DFT results

1. iron (Fe) (Im3̄m), (111)-oriented surface, 12.7 Å thick film: PBE magnetization M 2.06 μB/atom
2. Ir-Co-Al compound IrCoAl₂, (110)-oriented slab, around 8 angstroms thick, outermost aluminum swapped out for silver: PBEsol magnetization M 0.25 μB/atom
3. fct CoPt, (101)-oriented surface, 10.9 Å thick film: PBE magnetization M 1.15 μB/atom
4. Ni-Ag compound NiAg₃, (111)-oriented slab, around 9 angstroms thick, outermost silver swapped out for platinum: LDA (VWN) magnetization M 0.17 μB/atom
5. Cr-Sn compound CrSn₂ (P6₄22): LDA magnetization M 0.69 μB/atom
6. chromium arsenide (CrAs), (010)-oriented slab, around 7 angstroms thick, outermost arsenic swapped out for antimony: LDA magnetization M 1.34 μB/atom
7. manganese disulfide (MnS₂) (Pa3̄): LDA magnetization M 0.33 μB/atom
8. Co-Pd compound CoPd (Pmmn): LDA magnetization M 1.05 μB/atom; vs experiment: CoPd (Fm-3m): saturation moment per atom = 1.16 μB (extrapolated to 0 K and infinite field, magnetic induction)
9. Mn₂SbBi (P6̄m2), (112̄0)-oriented surface, 6.3 Å thick film: PW91 magnetization M 1.80 μB/atom
10. rock salt cerium monotelluride: PBEsol magnetization M 0.44 μB/atom
11. awaruite (Ni₃Fe): WC magnetization M 1.19 μB/atom; vs experiment: saturation moment per atom = 1.183 μB (magnetic induction)
12. tetragonal rutile vanadium dioxide, (001)-oriented surface, 7.0 Å thick film: LDA magnetization M 0.18 μB/atom
13. NaGdO₂ (sodium gadolinium oxide) (I4₁/amd), (001)-oriented surface, 5.3 Å thick film: PBE magnetization M 1.75 μB/atom
14. MnZnBr₄ (manganese zinc bromide) (P2/m), nanosheet, 2 layers thick: LDA magnetization M 0.83 μB/atom
15. Co-Ti compound CoTi, (110)-oriented slab, around 8 angstroms thick, outermost titanium swapped out for manganese: PBEsol magnetization M 1.13 μB/atom
16. MnPS3 (C2/m), sheet, 1 layer: LDA (remark: not the ground state) magnetization M 0.97 μB/atom
17. ordered Hf₀.₅Ti₀.₅Si, (100)-oriented slab, around 7 Å in thickness, indices relative to the ordered structure's axes, outermost Ti exchanged for V: PBEsol magnetization M 0.18 μB/atom
18. manganese phosphide (MnP), (001)-oriented slab, film thickness ~9 Å: PW91 magnetization M 0.91 μB/atom
19. VNbO₄ (vanadium niobium oxide) (Imm2), (100)-oriented surface, 7.9 Å thick film: HSE06+D3(BJ) magnetization M 0.33 μB/atom
20. VHfS₄ (vanadium hafnium sulfide) (P2/m): LDA magnetization M 0.01 μB/atom
21. LiCrF₄ (lithium chromium fluoride) (P2/m): PBE+U magnetization M 0.50 μB/atom
22. Pt-Ni compound Pt₂Ni, (0001)-oriented slab, approximately 13 Å thick, {111} in cubic notation: PBEsol magnetization M 0.50 μB/atom
23. FeSi-type manganese monosilicide, (001)-oriented surface, 9.0 Å thick film: PW91 magnetization M 0.77 μB/atom
24. manganese selenide (MnSe) (P6₃/mmc): PBEsol (remark: not the ground state) magnetization M 1.99 μB/atom